formula, space group, system, method, remark, result, measured
HfTiAg2, Pmm2, 3 + 3 superlattice, r2SCAN, -, density 10.16 g/cm³; mean distance to the nearest neighbour 2.823 Å; lattice constant a 3.331 Å; lattice constant b 10.01 Å; lattice constant c 6.505 Å; mean distance from Ti to its 12 nearest neighbours 2.979 Å, -
CePt4 intermetallic, I4/mmm, -, PBEsol, -, formation energy -0.53 eV per atom, -
copper platinum cobalt oxide CuPtCo2O4, P2/c, 2:2 superlattice, SevenNet-l3i5 (machine-learned potential), -, shear modulus (Hill average) 38.37 GPa; Young's modulus (Hill average) 101.8 GPa; Poisson's ratio (Hill average) 0.327; longitudinal speed of sound in a polycrystal 4.229 km/s; transverse speed of sound in a polycrystal 2.145 km/s; elastic Debye temperature 322.2 K, -
YNi2B2C, I4/mmm, -, HSE06, -, volume 10.6 Å³ per atom, -
ScTiGa intermetallic, P4/nmm, -, optPBE-vdW, doubtful: it includes the strain energy of another functional's geometry, formation energy -0.43 eV per atom, -
TaSi2, Fddd, -, r2SCAN, -, bulk modulus 176 GPa, "TaSi2 (P6422): bulk modulus 192.5 GPa (295 K, resonant ultrasound spectroscopy)"
Mn2FeCo, Amm2, 1 + 1 superlattice, revTPSS, -, density of states within about 0.4 eV of the Fermi level 1.300 states/eV per atom, -
calcium platinum rhodium silicide Ca2PtRhSi2, P-4m2, 1:1 superlattice, r2SCAN, -, density of states within about 0.4 eV of the Fermi level 0.522 states/eV per atom, -
calcium tin selenide CaSn2Se3, P-3m1, -, PBEsol, -, bulk modulus 54 GPa, -
VSe2H, -, "2D form, bilayer, one layer rotated by 180°, Se directly above Se", MACE-MPA-0+D3(BJ) (machine-learned potential), -, binding energy of the two layers 0.431 J/m², -
Ca2Cu3Ga, R-3m, -, r2SCAN, -, density 5.313 g/cm³; mean distance to the nearest neighbour 2.800 Å; lattice constant a 5.343 Å; lattice constant c 12.91 Å; mean distance from Cu to its 6 nearest neighbours 2.664 Å, -
potassium copper carbide KCuC2, P42/mmc, -, PBEsol, -, onset of strong absorption (10 per μm) 2.249 eV; reflectance at 589 nm 21.43 %; refractive index at 589 nm 2.705; extinction coefficient at 589 nm 0.210; refractive index at 193 nm 1.523; extinction coefficient at 193 nm 0.571, -